DFT results

At the DFT-LDA level, AlBN₂ in P6̄m2 shows an atomic volume of 10.4 A^3/atom.
As measured, SnTe (Fm-3m) has a volume of 31.11 Å³/atom (diffraction). At the LAK level, rock-salt SnTe in Fm-3m shows an atomic volume of 35.0 A^3/atom.
Measurements on TaPd3 (I4/mmm) find a volume of 15.01 Å³/atom (diffraction). According to GGA-PBEsol, TiAl3-type TaPd₃ has an atomic volume of 14.9 A^3/atom.
According to PET-OMAD-S (machine-learned potential), Ru₂GeSi in P2₁ (under 4.5 GPa pressure) has an atomic volume of 13.2 A^3/atom.
At the GGA-PBEsol level, NbSiC2 in P3m1 shows an atomic volume of 12.1 A^3/atom.
At the CHGNet 0.3.0 (machine-learned potential) level, tribarium tungstate in R3̄ shows an atomic volume of 19.3 A^3/atom.
According to PET-MAD-S 1.6 (machine-learned potential), TaNb₂C₃ in Immm has an atomic volume of 11.3 A^3/atom.
Experiment gives Ge (Fd-3m) a volume of 22.64 Å³/atom (298 K, diffraction). According to GFN1-xTB (tight binding), hexagonal-diamond germanium has an atomic volume of 24.3 A^3/atom.
When CoIn3 (P42/mnm) is measured, the volume is 20.70 Å³/atom (diffraction). According to SevenNet-0 (machine-learned potential), CoIn₃ in P4₂/mnm has an atomic volume of 21.4 A^3/atom.
Experiment gives Zn (P63/mmc) at ambient pressure a volume of 15.21 Å³/atom (diffraction). At the PET-OMat-S (machine-learned potential) level, hexagonal close-packed zinc (under 15 GPa pressure) shows an atomic volume of 12.9 A^3/atom.
According to PET-OMat-S (machine-learned potential), TaNbMo2Co12 in P-6m2 (+1% biaxial strain in the (0001) plane) has an atomic volume of 11.9 A^3/atom.
Measurements on KCuCl3 (P21/c) find a volume of 24.06 Å³/atom (diffraction). At the LAK level, potassium trichlorocuprate(II) in Pm3̄m shows an atomic volume of 22.7 A^3/atom.
According to SevenNet-l3i5 (machine-learned potential), Y₂Sc₅GaN₈ in P4/mmm (+2% biaxial strain parallel to (001)) has an atomic volume of 12.6 A^3/atom.
According to r2SCAN+D3(BJ), NbWSe4 in P-3m1 (-2.4% biaxial strain in the (0001) plane) has an atomic volume of 20.4 A^3/atom.
According to MACE-MPA-0 (machine-learned potential), TaNbO₅ in Imma has an atomic volume of 14.3 A^3/atom.
According to PET-OMat-S (machine-learned potential), BaFeCoAs₂ in I4̄m2 (-1% biaxial strain parallel to (001)) has an atomic volume of 19.8 A^3/atom.
Experiment gives NbRu2Al (Fm-3m) at ambient pressure a volume of 14.43 Å³/atom (diffraction). At the PET-OMat-S (machine-learned potential) level, L21 NbRu₂Al (under 4.5 GPa pressure) shows an atomic volume of 14.6 A^3/atom.
At the GGA-PBEsol level, HfTi₃Si₄ in Pm (+0.5% biaxial strain parallel to (001)) shows an atomic volume of 15.2 A^3/atom.
At the r2SCAN meta-GGA level, AlGa₃O₆ in R3̄ shows an atomic volume of 9.4 A^3/atom.
According to GGA-PBE, InAl₃As₄ in R3m (+0.8% biaxial strain parallel to (0001)) has an atomic volume of 25.3 A^3/atom.
At the GGA-PBE level, GeSi₅N₈ in Pm (uniaxially strained by +1% along [010]) shows an atomic volume of 11.0 A^3/atom.
At the GFN1-xTB (tight binding) level, AlB₇N₈ in Imm2 (remark: doubtful: it relaxed to a cell whose proportions differ from the given one's by over 8%) shows an atomic volume of 10.6 A^3/atom.
According to PET-OMat-S (machine-learned potential), In₂GaAsSb₂ in Imm2 has an atomic volume of 31.9 A^3/atom.
At the DFT-LDA level, InGaPSb in P3m1 (+1.2% biaxial strain parallel to (0001)) shows an atomic volume of 26.8 A^3/atom.
As measured, ThIr2 (Fd-3m) has a volume of 18.73 Å³/atom (diffraction). At the r2SCAN meta-GGA level, cubic Laves phase ThIr₂ shows an atomic volume of 18.8 A^3/atom.
According to MACE-MPA-0 (machine-learned potential), MgZn3Te4 in Pm has an atomic volume of 31.1 A^3/atom.
At the GGA-PBEsol level, Au₂InSn in P4mm (under 4 GPa pressure) shows an atomic volume of 20.7 A^3/atom.
According to r2SCAN meta-GGA, RuIn₃ in P4₂/mnm (+1.2% biaxial strain parallel to (001)) has an atomic volume of 22.8 A^3/atom.
According to PET-OMat-S (machine-learned potential), MnCoPtNi₅ in Pmmm (-0.5% biaxial strain parallel to (001)) has an atomic volume of 11.7 A^3/atom.
At the PET-OMat-S (machine-learned potential) level, GaAl₃Sb₄ in R3m (-0.75% biaxial strain parallel to (0001)) shows an atomic volume of 29.8 A^3/atom.
According to GGA-PBE, Pt3NiGeSi3 in Pm (at 8 GPa) has an atomic volume of 14.4 A^3/atom.
In the lab, unstrained Al4C3 (R-3m) shows a volume of 11.42 Å³/atom (diffraction). At the GGA-PBEsol level, rhombohedral aluminium carbide in R3̄m (+3% biaxial strain parallel to (112̄0)) shows an atomic volume of 12.0 A^3/atom.